Simulation summary

ScInZr₂B₄ (Cmmm, #65) / HSE / calculated bandgap energy: 0.00 eV
InGa₂AsSb₂ (P3m1, #156), under biaxial strain of -3.6% in the (0001) plane, other dimensions fixed / HSE / calculated bandgap energy: 0.00 eV
GeTe (I4/m, #87) / r²SCAN0 / calculated bandgap energy: 1.35 eV; vs measured: GeTe (distorted rock salt, R3m): band gap = 0.6 eV
LiSb3O4Cl2 (Amm2), +3% biaxial strain in the (100) plane, other dimensions held / PBE0 / calculated bandgap energy: 3.58 eV